Computed values

According to GFN1-xTB (tight binding), GeSi2N4 (Pm) (+2% equibiaxial strain in (001)) has a volume of 12 Å³/atom.
At the WC level, GaAlP2 (P-4m2) shows a volume of 21 Å³/atom.
At the DFT (PBE) level, LaPd2 (P6/mmm) (+2% equibiaxial strain in (0001)) (remark: doubtful) shows an energy relative to the unstrained cell of 9.949 meV/atom.
According to DFT (PBEsol), ordered Ta0.5Nb0.5N (P321) (uniaxial [1-100] strain of -0.75%) has a volume of 11 Å³/atom.
At the revPBE level, Sr2ZrHfO6 (P4/mmm) (at 16 gigapascals) shows a calculated band gap of 3.6 eV.
At the PET-OMat-S (machine-learned potential) level, Co2Pd2Mn (R3m) (+2.4% equibiaxial strain in (0001)) shows a volume of 14 Å³/atom.
According to DFT (PBE), ordered W0.4Mo0.6 (C2/m) (uniaxial [001] strain of +2%) has a volume of 16 Å³/atom.
According to DFT (PBEsol), ordered Hg0.5Zn0.5Te (P3m1) (constrained to the CdZnTe2 lattice) (remark: doubtful: the gap is so narrow that the bands may be crossed or inverted) has a calculated smallest direct gap of 0.024 eV.
According to DFT (PBEsol), L10 AgAu has a volume of 17 Å³/atom.
At the PBEsol+D3 level, MgCdIn4O8 (F-43m) (remark: doubtful: it includes the strain energy of another functional's geometry) shows a formation energy of -1.8 eV/atom.
Experimentally, unstrained FeNbO4 (P2/c) has a volume of 10.82 Å³/atom (diffraction). At the CHGNet 0.3.0 (machine-learned potential) level, FeNbO4 (Cmmm) (+2% equibiaxial strain in (001)) (remark: not the ground state) shows a volume of 12 Å³/atom.
At the DFT (PBE) level, LuMn4Al8 (I4/mmm) (+3.6% shear strain between [110] and [001]) shows a density of states within about 0.4 eV of the Fermi level of 0.643 states/eV per atom.
According to DFT (PBEsol), ordered Ge0.5Sn0.5O2 (Pmn21) has a volume of 11 Å³/atom.
According to DFT-LDA, CSiO4 (F-43m) has an electron effective mass of 0.75 m_e.
Measurements on Ca2Sb (I4mm) find a volume of 30.04 Å³/atom (diffraction). At the PW91 level, Ca2Sb (I4/mmm) shows a volume of 32 Å³/atom.
At the DFT (PBEsol) level, K3BaSe2I (P4/mmm) shows an electron effective mass of 0.33 m_e.